Simulation summary

formula  symmetry  case  functional  remark  result  lab value
trigonal CaSbAsO6  P312  neutral Ca interstitial (Ca_i), 27-atom cell  HSE06@PBE  doubtful  computed widest gap near the Fermi level 2.608 eV  -
1T-HfS2  P-3m1  neutral vacant S site (VS), 27-atom cell  PBE+D3(BJ)  -  computed widest gap near the Fermi level 1.173 eV; computed gap between filled and empty levels 0.000 eV  undoped HfS2 (P-3m1): band gap 2.0 eV (indirect)
orthorhombic SiO2  Pna21  neutral H in an interstitial position (H_i), 24-atom cell  HSE06@PBE  -  computed widest gap near the Fermi level 5.380 eV; computed gap between filled and empty levels 5.380 eV; net spin moment of the cell 1 μB; largest spin moment on one atom 0.263 μB  undoped SiO2 (phase not stated): band gap 9.1 eV (298 K)
monoclinic Hf3ZrS5Se3  Cm  -  HSE06+D3(BJ)  -  computed widest gap near the Fermi level 1.123 eV; computed gap between filled and empty levels 1.123 eV  -
trigonal CdZnO2  P3m1  neutral vacant O site (VO) (next to 1 Cd and 3 Zn), 32-atom cell  HSE03  -  computed widest gap near the Fermi level 1.260 eV; computed gap between filled and empty levels 1.260 eV  -
tetragonal Li2GaAlTe4  I-4  -  PBE0@PBE  -  computed widest gap near the Fermi level 3.051 eV; computed gap between filled and empty levels 3.051 eV  -
rhombohedral CdSc2O4  R3m  -  LAK  -  computed widest gap near the Fermi level 3.769 eV; computed gap between filled and empty levels 3.769 eV  -
WMoTe4  P-6m2  As substituting for Te (next to 3 W), 1 in 16  PBE+rVV10L  -  computed widest gap near the Fermi level 0.367 eV; computed gap between filled and empty levels 0.000 eV  -
cubic InN  -  neutral vacant N site (VN), 32-atom cell  PBE+D3(BJ)  -  computed widest gap near the Fermi level 0.997 eV; computed gap between filled and empty levels 0.000 eV  undoped InN (zincblende, F-43m): band gap 0.61 eV (direct)
trigonal Ge5Si3  P3m1  -  HSE06@PBE  -  computed widest gap near the Fermi level 0.898 eV; computed gap between filled and empty levels 0.898 eV  -
SnGe2SiO8  Imm2  neutral O vacancy (site 3 of 4), 36-atom cell  DFT (PBEsol)  -  computed widest gap near the Fermi level 1.742 eV; computed gap between filled and empty levels 1.742 eV  -
Al4Se3S  P3m1  -  PBE+D3  -  computed widest gap near the Fermi level 1.257 eV; computed gap between filled and empty levels 1.257 eV  -
Ga3AlN4  P-43m  -  HSE06@PBE  -  computed widest gap near the Fermi level 3.388 eV; computed gap between filled and empty levels 3.388 eV  Ga3AlN4 (alloy, P63mc): band gap 3.95 eV (film, 106 nm, 300 K, spectroscopic ellipsometry)
MoSTe  -  freestanding sheet  HSE06 hybrid DFT  -  computed widest gap near the Fermi level 1.696 eV; computed gap between filled and empty levels 1.696 eV  -
21R-SiC  R3m  N substituting for C (site 5 of 7), 4.76% N  GFN1-xTB (tight binding)  -  computed widest gap near the Fermi level 2.006 eV; computed gap between filled and empty levels 0.000 eV  undoped SiC (21R, R3m): band gap 2.86 eV (exciton energy gap, at 4.2 or 6 K)
tetragonal GeSi4C5  I-4m2  Sb on the Ge site (SbGe), 1 in 5  DFT (PBE)  -  computed widest gap near the Fermi level 1.358 eV; computed gap between filled and empty levels 0.000 eV  -
rhombohedral GaIn3O6  R3  Si on the Ga site (SiGa), 1 in 4  DFT (PBE)  -  computed widest gap near the Fermi level 1.212 eV; computed gap between filled and empty levels 0.000 eV  -
rhombohedral Rh2O3  R-3c  -  PBE0  -  computed widest gap near the Fermi level 3.268 eV; computed gap between filled and empty levels 3.268 eV  optical gap 1.22 eV (corundum, 298 K, indirect, reflectance)
B3 AlP  -  S on the P site (SP), 1 in 16  rSCAN  -  computed widest gap near the Fermi level 1.810 eV; computed gap between filled and empty levels 0.000 eV  undoped AlP (F-43m): band gap 2.5 eV (4 K, excitonic edge of the indirect gap)
cristobalite-type BPO4  I-4  Cd on the B site (CdB), 1 in 5  PBE0  -  computed widest gap near the Fermi level 6.945 eV; computed gap between filled and empty levels 0.000 eV; net spin moment of the cell 1 μB; largest spin moment on one atom 0.105 μB  -
trigonal In2Ga2SSe3  P3m1  neutral vacant S site (VS), 32-atom cell  r2SCAN+D3(BJ)  -  computed widest gap near the Fermi level 0.627 eV; computed gap between filled and empty levels 0.304 eV  -
BiSbTe3  -  neutral Te vacancy (next to 2 Bi and 1 Sb) in a sheet, 20-atom cell  DFT-LDA  -  computed widest gap near the Fermi level 0.343 eV; computed gap between filled and empty levels 0.343 eV  -
alpha-Si3N4  -  neutral vacant N site (VN) (site 1 of 4), 28-atom cell  PBEsol+D3  -  computed widest gap near the Fermi level 1.444 eV; computed gap between filled and empty levels 0.326 eV  undoped Si3N4 (P31c): optical gap 5.6 eV (powder, diffuse reflectance edge)
kyanite (Al2SiO5)  -  -  HSEsol  -  computed widest gap near the Fermi level 7.626 eV; computed gap between filled and empty levels 7.626 eV  band gap 9.4 eV (kyanite, 300 K, normal-incidence specular reflectance)